DFT results

Compound  Space group  Case  Theory  Remark  Result  experiment
V3Pd  Pm-3m  -  PET-OMat-S (machine-learned potential)  without LO-TO splitting  maximum zone-center phonon frequency (no LO-TO splitting) 268 cm^-1  -
Ba₂CN₂H₂  P3̄m1  -  HSE06  -  volume 20 A^3/atom  -
cesium tellurate (Cs₂TeO₄)  I4/mmm  -  PBEsol  -  conduction-band effective mass 0.72 m₀  -
ZnAlPSe  R3m  -  RPA@r2SCAN  -  ΔH_f -0.8 eV/atom  -
MnCo₅P (manganese cobalt phosphide)  P4/mmm  -  PBEsol  -  density of states N(E) averaged over approximately E_F ± 0.2 eV 1.059 states/eV per atom; spin polarization near E_F 26.79 %; largest atomic spin magnetic moment 1.381 Bohr magnetons; magnetocrystalline anisotropy energy (positive for an easy axis) 0.030 meV atom⁻¹; magnetocrystalline anisotropy energy density (positive for an easy axis) 0.465 MJ/m³; orbital part of the moment on the most strongly magnetic element 0.021 Bohr magnetons  -
TaNb₃Pd₂Si₄ (tantalum niobium palladium silicide)  Cm  -  PBEsol  -  density of states N(E) averaged over approximately E_F ± 0.2 eV 0.320 states/eV per atom  -
Hf₄GaO₈ (hafnium gallium oxide)  F4̄3m  -1% equibiaxial strain in (001)  PBEsol  -  density of states N(E) averaged over approximately E_F ± 0.4 eV 0.223 states/eV per atom; strain energy 1.118 meV atom⁻¹; mean in-plane normal stress in the tension-positive convention -1.147 GPa  -
Pb₄GaTaO₈ (lead gallium tantalum oxide)  Cmmm  at a pressure of 4 GPa  PBEsol  -  volume 14 A^3/atom  -
intermetallic Co₂NiCu  P2₁/m  -1.5% strain applied along the [100] axis  r2SCAN  -  density of states N(E) averaged over approximately E_F ± 0.2 eV 0.875 states/eV per atom; spin polarization near E_F -66.53 %; largest atomic spin magnetic moment 1.944 Bohr magnetons; strain energy 1.841 meV atom⁻¹; uniaxial stress (tension positive) -3.587 GPa  -
WMoC  Pca21  +0.8% uniaxial strain along [001]  vdW-DF2  -  density of states N(E) averaged over approximately E_F ± 0.4 eV 0.544 states/eV per atom  -
MgCd₂SnO₄ (magnesium cadmium tin oxide)  Imm2  at a pressure of 20 GPa  PBEsol  -  volume 12 A^3/atom  -
Al4GaNP4  Imm2  +1% uniaxial strain along [001]  LDA  -  conduction-band effective mass 0.20 m₀  -
SrPd3Ge  Imma  -  PBEsol  without LO-TO splitting  maximum zone-center phonon frequency (no LO-TO splitting) 296 cm^-1  -
B2 lead(II) telluride  -  -  r2SCAN+SOC  -  volume 32 A^3/atom  PbTe (Fm-3m): volume = 29.18 Å³/atom (diffraction)
intermetallic Y₂IrCo₃  R3̄m  -  r2SCAN  -  density of states N(E) averaged over approximately E_F ± 0.2 eV 0.671 states/eV per atom; spin polarization near E_F -67.70 %; largest atomic spin magnetic moment 1.717 Bohr magnetons  -
CuMnO2  P-1  +1% uniaxial strain along [100]  r2SCAN  -  unit-cell parameter a 2.907 Å; b lattice parameter 3.128 Å; lattice constant c 5.873 Å; density 5.421 g/cm^3; avg. NN distance r_NN 1.856 Å; minimum first-shell coordination distance d_min of Cu 1.831 Å  CuMnO2 (triclinic distorted delafossite, C-1 setting, P-1): a = 5.575, b = 2.88, c = 5.893 Å (2 K, neutron powder diffraction, on the paper's own axes); unstrained CuMnO2 (crednerite, C2/m): density = 5.46 g/cm³ (calculated from X-ray cell)